Crystal, Space group, Case, Functional, Remark, Top optical phonon [cm-1], measured
alpha-quartz SiO2, P3121, "+2.25% biaxial strain in the (0001) plane, other dimensions held", GGA-PBEsol, without LO-TO splitting, 1149, "unstrained SiO2 (P3221): highest zone-centre phonon 1157 cm⁻¹ (1.5 K, infrared reflectivity fit)"
rhombohedral ordered Sn0.25Si0.75, No. 160, +0.5% uniaxial strain parallel to [11-20], GFN1-xTB (tight binding), without LO-TO splitting, 457, -
ZrTiN2, P4/mmm, +3% uniaxial strain along [001], GGA-PBE, without LO-TO splitting, 559, -
hexagonal YZr, No. 187, -, GGA-PBE, without LO-TO splitting, 134, -
trigonal B2AsSb, No. 156, biaxially strained by -1.6% in the (0001) plane, GGA-PBEsol, without LO-TO splitting, 687, -
CdZnTe2, P3m1, -, GGA-PBE, without LO-TO splitting, 164, -
Zn3SSeTe, Imm2, -, GGA-PBEsol, without LO-TO splitting, 279, -
orthorhombic ordered Ca0.5Sr0.5SnO3, No. 25, -, MACE-MPA-0 (machine-learned potential), without LO-TO splitting, 721, -
tetragonal InSe, No. 140, -, PET-OMAD-S (machine-learned potential), without LO-TO splitting, 230, "InSe (γ (3R), R3m): highest zone-centre phonon 225 cm⁻¹ (single crystal, A1 nonpolar mode, Raman scattering)"
β-MgCl2, P-3m1, +1% biaxial strain in the (0001) plane, PBEsol+D3(BJ), without LO-TO splitting, 364, -
rock-salt InN, -, -, GGA-PBE, without LO-TO splitting, 245, "InN (F-43m): highest zone-centre phonon 457 cm⁻¹ (film, Raman scattering)"
MgCdZn2O4, P3m1, -, GGA-PBE, without LO-TO splitting, 566, -
SnSi, F-43m, -4.5% biaxial strain in the (111) plane, PET-MAD-S 1.6+D3(BJ) (machine-learned potential), without LO-TO splitting, 370, -
orthorhombic In2GaPSb2, No. 44, +3.6% [100]/[001] shear strain, GGA-PBE, without LO-TO splitting, 290, -
beta-MoGe2, -, biaxially strained by +0.5% in the (001) plane, CHGNet 0.3.0 (machine-learned potential), without LO-TO splitting, 176, -
ZnIn2GeO6, P-6m2, -, MACE-MPA-0 (machine-learned potential), without LO-TO splitting, 727, -
B2 ScAl, -, biaxially strained by +3% in the (111) plane, PET-OMAD-S (machine-learned potential), without LO-TO splitting, 291, -
hexagonal PdRuSi, No. 189, -, PET-OMat-S (machine-learned potential), without LO-TO splitting, 392, -
Ti2MoRu, P4/mmm, -, GGA-PBEsol, without LO-TO splitting, 332, -
GeSi9, I-4m2, -, GGA-PBE, without LO-TO splitting, 495, -
cubic SrS, No. 225, at the lattice parameters of SrSe, r²SCAN, without LO-TO splitting, 139, "unstrained SrS (NaCl type, Fm-3m): zone-centre TO phonon 194 cm⁻¹"
zinc-blende GaAs, F-43m, -, PET-OMat-S (machine-learned potential), without LO-TO splitting, 252, "highest zone-centre phonon 269.1 cm⁻¹ (polycrystal, 295 K, micro-Raman)"
rhombohedral Sb2Te3, No. 166, "+2% biaxial strain in (0001), no Poisson relaxation", optB88-vdW, without LO-TO splitting, 150, unstrained Sb2Te3 (R-3m): highest zone-centre phonon 166.4 cm⁻¹ (Raman)
tetragonal WPt3, No. 139, biaxially strained by -1.5% in the (001) plane, r²SCAN, without LO-TO splitting, 198, -